Computed values

TaMoO4 in Pm, sheet, 1 layer | rSCAN | computed Eg 0.00 eV
CaF₂HfO₂ in R3m | GGA-PBEsol | computed Eg 4.61 eV
AgBiAsCl in R3m, sheet, 4 layers | DFT-LDA | computed Eg 0.00 eV
BeZn2S2Te in Imm2, (010) surface, 7.8 Å film | GGA-PBE | computed Eg 1.54 eV
(11-20)-oriented ordered In₀.₅Al₀.₅P₀.₅Sb₀.₅ surface in R3m, 8.5 Å thick | r²SCAN+D3(BJ) | computed Eg 1.39 eV
AgF₈H₄Li₃ in R-3m | HSE06@PBE | computed Eg 5.26 eV
(110)-oriented B2 RuTi surface in Pm-3m, 6.5 Å thick | vdW-DF-cx | computed Eg 0.00 eV; vs lab value: bulk RuTi (B2, Pm-3m): band gap = 0 eV (a metal, no gap)
La2Sb in I4/mmm, (100) surface, 9.1 Å film | GGA-PBEsol | computed Eg 0.00 eV; vs lab value: bulk La2Sb (I4/mmm): band gap = 0 eV (a metal, no gap)
rhombohedral MoS₂, free-standing 2D crystal, 2L | DFT-LDA | computed Eg 1.18 eV
GeSi2N4 in P21/m, (010) surface, 5.9 Å film | GGA-PBEsol | computed Eg 1.68 eV
CaHfO2Te in I4mm, (100) surface, 5.7 Å film | GGA-PBE | computed Eg 0.00 eV
(001)-oriented c-Si surface, 10.9 Å film with H-terminated surfaces | HSE06@PBE | computed Eg 1.82 eV; vs lab value: bulk Si (diamond cubic, Fd-3m): band gap = 1.1 eV
(010)-oriented AlNbO₄ surface in Cmmm, 9.9 Å thick | optB86b-vdW | computed Eg 1.44 eV
Ge2Bi2S5 in Cm | HSE06@PBE | computed Eg 0.96 eV
ordered Ga₀.₇₅Al₀.₂₅N in Cm | HSEsol | computed Eg 3.65 eV; vs lab value: Ga0.75Al0.25N (alloy, P63mc): band gap = 3.95 eV (film, 106 nm, 300 K, spectroscopic ellipsometry)
(100)-oriented HgLiTe surface in Pnma, 15.7 Å thick | GGA-PBEsol (remark: doubtful: the cells may differ in a second way, such as a distortion that only some of them made, so their differences needn't come from the stated change) | computed Eg 0.00 eV
NbW3S8 in Cm | DFT-LDA | computed Eg 0.00 eV
Se₂Si in Fdd2 | HSE06@PBE | computed Eg 3.15 eV; vs lab value: Se2Si (phase not stated): band gap = 2.4 eV
FeMnNi₆ in P4/mmm | DFT-LDA | computed Eg 0.00 eV
Cl₆NiTi in R3 | PBE+D3(BJ) | computed Eg 1.29 eV
Al3Ga3As2Sb4 in C222 | DFT-LDA | computed Eg 0.56 eV
Pt2SiGe in Pmc21 | r²SCAN+SOC | computed Eg 0.00 eV
Cl₆ScY in R3, free-standing 2D crystal, 1L | GGA-PBE | computed Eg 4.10 eV
In₆O₁₂W in R-3 | PBE0 | computed Eg 4.40 eV